Computed values

GGA-PBE run on tetragonal GaAs (gallium arsenide) (space group No. 119), point defect Si_{Ga}, biaxial ε∥ = -2% on (001), 6.25% Si finished: calculated highest occupied to lowest unoccupied eigenvalue gap = 0.000 eV
GGA-PBE run on hexagonal tungsten carbide finished: average volume per atom = 11 Å³/atom; vs measured: volume = 10.38 Å³/atom (diffraction)
GGA-PBEsol run on monoclinic ordered Ge0.5Si0.5O2 (space group No. 14) (remark: doubtful: it includes the strain energy of another functional's geometry) finished: heat of formation = -2.2 eV atom⁻¹
LDA run on cubic NaSi2 (space group No. 213), point defect Na_{Si}⁰, 24-atom host supercell, Na-rich regime (remark: doubtful: it includes the strain energy of another functional's geometry) finished: formation enthalpy = 1.1 eV
GGA-PBEsol run on triclinic ordered Hf0.25Zr0.75S2 (space group No. 1) finished: direction-averaged hole mass mh (harmonic mean) = 0.358 m0, frequency of the highest optical mode at Γ in the computed cell = 377.7 cm^-1, mixing energy relative to ZrS2 and HfS2 in the Pca21 structure = -0.030 meV/atom
GGA-PBE run on TaWN2 (space group Imm2), neutral N vacancy, 32-atom cell, from the pure elements finished: formation enthalpy = 1.5 eV
PBE+D3 run on CsI (cesium iodide), (001)-cut slab, ≈12-Å-thick layer finished: ionization energy = 5.4 eV
GGA-PBEsol run on laffittite (AgHgAsS3), point defect P_{S} (next to 2 Ag, 1 As and 1 Hg), 16.7% P substitution finished: unit-cell edge length a = 6.434 Å, b-axis lattice constant = 11.39 Å, lattice constant c = 7.725 Å, average bond length at the dopant site (4 nearest neighbors) = 2.412 Å, relative change in mean atomic volume = -0.922 %
LDA run on InAlSbAs (space group P3m1), neutral In vacancy (next to 4 Sb), 36-atom cell, from the pure elements (remark: doubtful: it includes the strain energy of another functional's geometry) finished: formation enthalpy = 1.5 eV
GGA-PBE run on rutile vanadium dioxide(001) slab, 4.2-Å-thick slab finished: calculated band gap Eg = 0.0 eV; vs measured: bulk VO2 (monoclinic M): band gap = 0.7 eV (approximate, insulating low-temperature phase)
HSE03 run on Sb2SeTe2 (space group R3m) (remark: doubtful: the gap is so narrow that the bands may be crossed or inverted) finished: calculated band gap Eg = 0.1 eV; vs measured: Sb2SeTe2 (R-3m): band gap = 0.34 eV (296 K, optical transmission)
GGA-PBEsol run on rhombohedral GaAlNAs(11-20) slab (space group No. 160), 5.4-Å-thick slab finished: average nearest-neighbor distance ⟨dNN⟩ = 2.007 Å, slab thickness between the outermost nuclei = 4.541 Å, shortest interatomic distance d_min = 1.810 Å
r²SCAN+rVV10 run on monoclinic TaW2ZrSe5S3 (space group No. 6) (remark: doubtful: it includes the strain energy of another functional's geometry) finished: mixing energy relative to TaW2ZrS8 and TaW2ZrSe8 in the Pmm2 structure = 7.478 meV/atom
PBE+D2 run on rhombohedral ZrNCl (zirconium nitride chloride) (space group No. 166), two-dimensional structure, 2L finished: calculated Eg^dir = 2.145 eV; vs measured: bulk ZrNCl (R-3m): smallest direct gap = 3.4 eV (at an unstated temperature, by optical absorption)
LDA run on rhombohedral SbAs (antimony arsenide) (space group No. 160), (11-20) face, 6.1-Å-thick slab finished: ionization energy = 5.0 eV
HSEsol run on marcasite-type iron diphosphide(010) slab, 16.8-Å-thick slab (remark: doubtful: the step to a band edge, which was taken from another method's bands, may not hold here) finished: calculated Eg^dir = 1.524 eV
SevenNet-l3i5 (machine-learned potential) run on orthorhombic Mg5Al3 (space group No. 38) finished: average volume per atom = 20 Å³/atom
LAK run on hexagonal NaBeAs(11-20) slab (space group No. 194), 3.8-Å-thick slab finished: electron affinity (EA) = 2.4 eV
LDA run on rhombohedral NaSmS2(11-20) slab (space group No. 166), 4.0-Å-thick slab finished: calculated band gap Eg = 0.0 eV
GGA-PBE run on HfGe2 (space group Cmcm), (001) surface, 3.8 Å film finished: average DOS within approximately ±0.2 eV of the Fermi level = 0.646 states/eV per atom
HSE06@PBE run on LuYO3 (space group P3m1) finished: calculated Eg^dir = 6.268 eV
LDA run on hcp aluminum (space group No. 194) (remark: doubtful) finished: average DOS within approximately ±0.4 eV of the Fermi level = 0.445 states/eV per atom
PBE0@PBE run on InGaZnO4 (space group R3m) finished: calculated band gap Eg = 3.7 eV; vs measured: InGaZnO4 (R-3m): band gap = 3.27 eV (powder, optical gap)
PW91 run on ZrHfGeSiO8 (space group Pmmm) (remark: doubtful: the cell and its end members may not have kept one structure) finished: mixing energy relative to ZrGe2SiO8 and ZrHf2SiO8 in the Pmmm structure = 21.97 meV/atom
HSE run on laurionite-type HPbOBr(100) slab, 10.9-Å-thick slab finished: electron affinity (EA) = 3.4 eV
GGA-PBE run on ordered PtGe0.5Si0.5, (100)-cut slab, thickness ≈ 7 Å, indexed as {110} in the underlying tetragonal cell, Sn substituted for the outermost Ge finished: vacuum work function = 4.3 eV
r²SCAN+D3(BJ)-ATM run on orthorhombic Na4SeSO8 (space group No. 22), point defect N_{O} (4-fold site), 1 in every 16 substituted (remark: doubtful: it includes the strain energy of another functional's geometry) finished: substitution energy = 4.8 eV
GGA-PBEsol run on AlIn3SbAs3 (space group R3m) finished: average volume per atom = 28 Å³/atom
HSE run on orthorhombic ordered WS1.5Se0.5 (space group No. 25), point defect Bi_{Se}, 1 in every 4 substituted (remark: doubtful: the k-mesh, or the interpolation on it, may be too coarse) finished: calculated maximum bandgap in the neighbourhood of the Fermi energy = 0.880 eV, calculated highest occupied to lowest unoccupied eigenvalue gap = 0.000 eV, net magnetic moment of the simulation cell (spin only) = 0.000 μB, largest local magnetic moment (spin contribution) = 0.000 μB
WC run on tetragonal ordered PbHf0.5Ti0.5O3 (space group No. 123) finished: calculated band gap Eg = 2.2 eV
GGA-PBEsol run on tetragonal InGa2PSb2(100) slab (space group No. 119), 8.5-Å-thick slab finished: average nearest-neighbor distance ⟨dNN⟩ = 2.535 Å, slab thickness between the outermost nuclei = 7.090 Å, shortest interatomic distance d_min = 2.334 Å
GGA-PBE run on monoclinic ordered NiGe0.5Si0.5(010) slab (space group No. 11), 10.1-Å-thick slab finished: vacuum work function = 4.8 eV